{"compound": "ReMo₃S₈", "space_group": "Imm2, orthorhombic", "system": "under biaxial strain of -2% in the (010) plane", "method": "r2SCAN+D3(BJ)", "V/N [Å³/atom]": 17.3}
{"compound": "MnLiRb₂F₆", "space_group": "Fm3̄m, cubic", "method": "PET-OMat-S (machine-learned potential)", "V/N [Å³/atom]": 14.6}
{"compound": "Al₃CuCo", "space_group": "I4mm, tetragonal", "system": "under biaxial strain of +1% in the (001) plane", "method": "GGA-PBE", "V/N [Å³/atom]": 13.4}
{"compound": "Mo₃NbC₂N₂", "space_group": "Pm, monoclinic", "method": "BLYP", "V/N [Å³/atom]": 11.0}
{"compound": "1T-TiSe₂", "space_group": "P3̄m1, trigonal", "system": "under biaxial strain of -1.6% in the (0001) plane", "method": "LDA", "V/N [Å³/atom]": 19.9, "expt.": "unstrained TiSe2 (P-3m1): volume 21.80 Å³/atom (diffraction)"}
{"compound": "Zn3CSe", "space_group": "P3m1", "method": "GGA-PBE", "V/N [Å³/atom]": 15.6}
{"compound": "SnSi5C6", "space_group": "P3m1", "system": "+2% uniaxial strain along [0001]", "method": "GGA-PBE", "V/N [Å³/atom]": 11.6}
{"compound": "NiCoSi₄", "space_group": "P4/mmm, tetragonal", "method": "GFN1-xTB (tight binding)", "V/N [Å³/atom]": 14.2}
{"compound": "Pd₂BaCTe", "space_group": "P4mm, tetragonal", "method": "PET-MAD-S 1.6 (machine-learned potential)", "V/N [Å³/atom]": 21.4}
{"compound": "AlBiO₃", "space_group": "R3m, rhombohedral", "system": "under biaxial strain of +1.2% in the (0001) plane", "method": "revTPSS", "V/N [Å³/atom]": 11.3}
{"compound": "beta′-AgZn", "method": "WC", "V/N [Å³/atom]": 15.2, "expt.": "volume 15.72 Å³/atom (diffraction)"}
{"compound": "SbB₂N₃", "space_group": "P3m1, trigonal", "method": "rev-vdW-DF2", "V/N [Å³/atom]": 11.1}
{"compound": "zinc-blende ZnS", "space_group": "F-43m", "system": "+1.6% uniaxial strain along [111]", "method": "PET-OMat-S (machine-learned potential)", "V/N [Å³/atom]": 20.4, "expt.": "unstrained ZnS (F-43m): volume 19.78 Å³/atom (diffraction)"}
{"compound": "Zn₂Mg₆CN", "space_group": "P4/mmm, tetragonal", "method": "PET-OMat-S (machine-learned potential)", "V/N [Å³/atom]": 16.4}
{"compound": "IrMnBaAs₂", "space_group": "I4̄m2, tetragonal", "method": "LDA", "remark": "doubtful: it relaxed to a cell whose proportions differ from the given one's by over 8%", "V/N [Å³/atom]": 20.0}
{"compound": "CrMo₅N₆", "space_group": "C2/m, monoclinic", "system": "under biaxial strain of -3% in the (001) plane", "method": "GGA-PBEsol", "V/N [Å³/atom]": 9.1}
{"compound": "ordered Hf₀.₅Zr₀.₅SiO₄", "space_group": "P2, monoclinic", "method": "MACE-MPA-0+D3(BJ) (machine-learned potential)", "V/N [Å³/atom]": 11.3}
{"compound": "HfMn6Sn6", "space_group": "P6/mmm", "method": "GGA-PBEsol", "V/N [Å³/atom]": 16.6}
{"compound": "bcc Fe", "space_group": "Im-3m", "method": "GGA-PBE", "V/N [Å³/atom]": 11.4, "expt.": "volume 11.77 Å³/atom (300 K, diffraction)"}
{"compound": "NiPt₂Fe", "space_group": "P4/mmm, tetragonal", "system": "uniaxial strain ∥ [001]: +2.4%", "method": "GGA-PBE", "V/N [Å³/atom]": 13.8}
{"compound": "ordered Hf₀.₅Zr₀.₅GeO₄", "space_group": "I4̄, tetragonal", "system": "under biaxial strain of +2% in the (100) plane", "method": "GGA-PBE", "V/N [Å³/atom]": 11.0}
{"compound": "Cu3Au-type Cu₃Pt", "method": "MEAM (force field)", "V/N [Å³/atom]": 12.7}
{"compound": "ordered In₀.₂₅Sc₀.₅Al₀.₂₅N", "space_group": "P3m1, trigonal", "method": "PET-OMAD-S (machine-learned potential)", "V/N [Å³/atom]": 13.5}
{"compound": "chalcopyrite GaCuSe₂", "space_group": "I4̄2d, tetragonal", "system": "at p = 4 GPa", "method": "GGA-PBE", "V/N [Å³/atom]": 21.4, "expt.": "GaCuSe2 (I-42d) at ambient pressure: volume 21.76 Å³/atom (293 K, diffraction)"}